Calculated properties

[MACE-MPA-0 (machine-learned potential)] LaAlO3 (LAO) in I4/mcm, tetragonal: volume = 11.2 Å³ per atom [measured: LaAlO3 (Pm-3m): volume = 11.08 Å³/atom (diffraction)]
[PET-OMAD-S (machine-learned potential)] Al2NiPt in Pmn2_1, orthorhombic: volume = 13.6 Å³ per atom
[PBEsol] NbO5Ta in Cm, monoclinic: volume = 13.8 Å³ per atom
[SevenNet-l3i5 (machine-learned potential)] ordered YSc0.5In0.5N2 in C2/m, monoclinic: volume = 13.5 Å³ per atom